DFT results

When Y2Mo4O15 (P21/c) is calculated with SCAN, the formation enthalpy is -2.62 eV per atom.
In the lab, AlLiO6Si2 (C2/c) shows a bulk modulus of 147.7 GPa (single crystal, single-crystal X-ray P-V data to 3.19 GPa). When α-AlLiO6Si2 is calculated with MS2, the bulk modulus B is 146 GPa.
When K4Nb2S11 (Pca21, no. 29) is calculated with HSE06+D3, the formation enthalpy is -1.04 eV per atom.
We ran vdW-DF3-opt2 on CdSb-type AsZn and found that its formation enthalpy is -0.13 eV per atom.
Experimentally, Sb2Se3 (Pnma) has an electronic permittivity of 13.7 (along a, 300 K, infrared reflectance). We ran r2SCAN meta-GGA on orthorhombic Sb2Se3 (Pnma) (on the r2SCAN+rVV10 structure) and found that its ε_∞ is 15.0.
As measured, CdS (P63mc) has a zone-centre TO phonon of 228 cm⁻¹ (wurtzite, A1, bulk, Raman spectroscopy). When wurtzite CdS (P63mc, no. 186) is calculated with r²SCAN+rVV10 (remark: the highest polar mode's), the transverse optical phonon frequency at the Γ point is 237 cm-1.
When La2MgO6Ti (P21/c) is measured, a = 5.564 Å (powder XRD, on the paper's own axes). When double perovskite La2MgO6Ti is calculated with revPBE+D3, the a-axis length is 5.547 Å, the unit cell dimension b is 5.592 Å, the cell parameter along the c axis is 9.610 Å and the β is 125.17 °.
We ran DFT (PBE) on EuGeLi2S4 (I-42m, no. 121) and found that its formation enthalpy is -1.24 eV per atom.